Calculated properties

LDA predicts that a neutral Zn monovacancy in ordered Mg0.5Zn0.5O (#156) (under +1.5% of biaxial strain in the (0001) plane, 36-atom cell) has a net magnetic moment of the simulation cell (spin only) of 1.999 μB and a largest on-site spin moment of 0.212 μB.
revPBE predicts that a sheet of germanium arsenide (GeAs) has a ΔEf of -0.06 eV per atom.
PBEsol predicts that the (001) surface of Pd3B (#62) (4.8 Å film) has a mean NN distance of 2.042 Å, a film thickness t from the outermost nuclear positions of 3.224 Å and a minimum interatomic distance of 2.018 Å.
PBEsol gives Mg substituting for Zn in Ag3Zn2 (R-3m) (1 in 14) (remark: doubtful: it includes the strain energy of another functional's geometry) a ΔE_sub of -0.31 eV.
LDA predicts that As incorporated on the Se sublattice (site 3 of 3) in TiSn2Se6 (#164) (1 in 24) (remark: doubtful: the moment doesn't fit the electron count, so bands are partly filled on this k-mesh) has a net magnetic moment of the simulation cell (spin only) of 0.652 μB and a largest on-site spin moment of 0.244 μB.
HSE06@PBE predicts that SbSI (Pnma) has a theoretical largest gap near EF of 2.243 eV and a theoretical HOMO-LUMO gap of 2.243 eV. When it is measured, the band gap is 1.89 eV (paraelectric orthorhombic Pnma, single crystal, 300 K, optical absorption spectroscopy).
PBEsol gives Si incorporated on the In sublattice (next to 1 As and 3 Sb) in In2AlGaSb3As (#1) (1 in 8) (remark: doubtful) a ΔE_sub of 0.91 eV.
r²SCAN+D3(BJ)-ATM predicts that a neutral Ti vacancy in 1T-TiSe2 (P-3m1) (27-atom cell) has an electronic DOS in a window of about ±0.4 eV centered on the Fermi energy of 0.354 states/eV per atom.